Calculated properties

full-Heusler LiRhGa<sub>2</sub>; DFT-r2SCAN (remark: metallic, and in good metals electrons carry most of the heat); bulk-to-shear modulus ratio: 3.06; longitudinal acoustic velocity: 4.86 km s⁻¹; transverse sound velocity: 2.32 km s⁻¹; average elastic wave velocity v<sub>m</sub>: 2.61 km s⁻¹; Debye temperature: 326 K; κ<sub>ph</sub>,min: 0.93 W m⁻¹ K⁻¹ [expt.: Debye temperature = 320 K (polycrystal, calorimetric, T³ term of the low-temperature heat capacity)]
Ba<sub>2</sub>ZnGe<sub>3</sub> (Fmmm, no. 69); DFT-r2SCAN; V/N: 27.4 Å³ per atom